Simulation summary

We ran PET-OMat-S (machine-learned potential) on Sc6AlGaN2 [No. 225] and found that its bulk modulus B0 is 108 GPa. When ZrTa2TiB4 [No. 25] is calculated with r²SCAN, the average volume per atom is 12 Å³ per atom. When Nb3MoS8 [No. 160] ((0001) biaxial strain, ε = +1.5%) is calculated with r2SCAN+D3(BJ), the computed VBM–CBM gap is 0.0 eV. When PtSe2Cl6 [No. 2] is calculated with vdW-DF3-opt2, the computed VBM–CBM gap is 1.6 eV. We ran PET-OMat-S (machine-learned potential) on NiMoO3 [No. 148] ((0001) biaxial strain, ε = -2%) (remark: doubtful: it relaxed to a cell whose proportions differ from the given one's by over 8%) and found that its average volume per atom is 11 Å³ per atom. We ran vdW-DF-cx on TaNbO2Br4I2 [No. 8] (uniaxial [001] strain of +0.8%) and found that its computed VBM–CBM gap is 0.9 eV. When HfSi2O6 [No. 8] (lattice parameters set to HfTi2O6 values) is calculated with GGA-PBEsol (remark: without LO-TO splitting), the highest phonon wavenumber at q = 0 (without LO–TO splitting) is 720 cm-1. We ran r²SCAN on Y2ScPt6Pd3 [No. 12] ((010) in-plane biaxial strain of +1.5%, no out-of-plane cell relaxation) and found that its mean nearest-neighbor separation is 2.837 Å, its shortest Y–neighbor distance in the first coordination shell is 2.855 Å and its d_max from Y to its first coordination shell is 2.943 Å. We ran r2SCAN+rVV10 on rhombohedral LaFeO3 [R-3c] (+1.2% biaxial strain in the (0001) plane) and found that its average volume per atom is 12 Å³ per atom. Experiment gives unstrained LaFeO3 (Pnma) a volume of 12.10 Å³/atom (50 K, diffraction). When Cs2SrPb2Se4 [No. 12] is calculated with HSE, the polycrystalline transverse sound velocity is 1.228 km/s and the θD from elastic constants is 121.9 K. When tetragonal YC2 ((001) biaxial strain, ε = +1%) is calculated with r²SCAN, the strain perpendicular to the (001) plane is -0.108 %. When Mg2SnGeO6 [C2/m] is calculated with RS-DDH, the computed VBM–CBM gap is 5.1 eV. We ran SevenNet-l3i5 (machine-learned potential) on MgNiP [No. 187] and found that its bulk modulus B0 is 74 GPa. When Hf2MgN [Cmcm] is calculated with mBEEF, the electronic density of states near the Fermi level (within about 0.2 eV) is 0.512 states/eV per atom. We ran vdW-DF-cx on NiSe2 [No. 164] and found that its lowest Γ-point phonon frequency excluding acoustic modes (imaginary reported as negative) is 129.8 cm-1. We ran r2SCAN+D3(BJ)-ATM on La4Ti4SiGeO18 [No. 8] and found that its formation energy is -3.4 eV atom⁻¹. When CuNi2InSb [No. 156] is calculated with PET-OMat-S (machine-learned potential), the c44 is 44.34 GPa, the Hill-averaged Poisson ratio is 0.322, the polycrystalline P-wave velocity is 4.480 km/s, the polycrystalline transverse sound velocity is 2.296 km/s and the θD from elastic constants is 302.4 K. When Cd3AsClI2 [No. 6] is calculated with HSE, the computed VBM–CBM gap is 1.6 eV. When Ag3SnF7 [No. 8] is calculated with HSE, the computed VBM–CBM gap is 2.6 eV. We ran MACE-MPA-0 (machine-learned potential) on Pd3AlGa2O6 [No. 12] and found that its Hill-averaged shear modulus GH is 38.12 GPa, its E_VRH is 102.4 GPa, its ω_max(Γ) of the simulation cell is 529.5 cm-1, its mixing energy relative to PdGaO2 and PdAlO2 in the R-3m structure is 11.67 meV/atom, its Hill-averaged Poisson ratio is 0.343 and its polycrystalline P-wave velocity is 4.806 km/s. When MnIrCu2 [No. 139] is calculated with GGA-PBEsol, the total magnetic moment per atom is 0.9 Bohr magnetons per atom. We ran GGA-PBEsol on Ca4SSe3 [P4/mmm] and found that its bulk modulus B0 is 54 GPa. We ran MACE-MPA-0 (machine-learned potential) on Ni6Ga4AlSi [No. 139] (remark: without LO-TO splitting) and found that its highest phonon wavenumber at q = 0 (without LO–TO splitting) is 336 cm-1. When Na6OTe2 [No. 164] is calculated with GW (G0W0@PBEsol), the computed VBM–CBM gap is 2.6 eV.